First-principles data

At the DSH level, Ru substituting for Nb in ferroelectric LiNbO3 (R3c) (1 in 8) shows a calculated largest spacing between adjacent energy levels near the Fermi level of 4.186 eV, a calculated HOMO-LUMO gap of 4.186 eV, a M_tot per cell of 3 μB and a largest single-site spin moment (m_max) of 1.874 μB. In the lab, undoped LiNbO3 (R3c) shows an optical gap of 3.91 eV (UV absorption edge at an absorption coefficient of 20 cm-1). According to HSEsol, a (112̄0)-oriented HgGa₄As₄S surface (R3m) (slab thickness = 8.0 Å) has a calculated electronic band gap of 1.93 eV. At the GGA-PBEsol level, Y substituting for Sr in SrO2 (Cmcm) (1 in 12) shows a M_tot per cell of 1 μB and a largest single-site spin moment (m_max) of 0.467 μB. At the GGA-PBEsol level, a neutral Rh-on-Ti antisite (RhTi) in TiRhCoIn (I4̄m2) (32-site supercell) shows a density of states N(E) averaged over approximately E_F ± 0.4 eV of 0.679 states/eV per atom, a M_tot per cell of 0.000 μB and a largest single-site spin moment (m_max) of 1.131 μB. According to vdW-DF, a Hg-for-Al substitution (HgAl) (site 4 of 4) in Al₄N₂PAs (R3m) (substituted fraction x = 1/16) has a density of states N(E) averaged over approximately E_F ± 0.4 eV of 0.093 states/eV per atom. According to HSE, the (110) surface of Mg2Pd3Zn (P4/mmm) (4.2 Å film) (remark: doubtful: it includes the strain energy of another functional's geometry) has a surface formation energy of 1.19 J/m2. According to SOGGA, Zr₂Co₂Sn (P4/mbm) (remark: doubtful: it includes the strain energy of another functional's geometry) has a formation energy from the elements of -0.50 eV per atom. At the MEAM (force field) level, Co₂Pd₃ (R3̄m) shows a VRH shear modulus G of 67.74 GPa, an E_Hill of 184.0 GPa, an elastic constant C11 of 314.3 GPa, an elastic constant C12 of 165.6 GPa, an elastic constant C13 of 158.6 GPa and an elastic constant C33 of 349.4 GPa.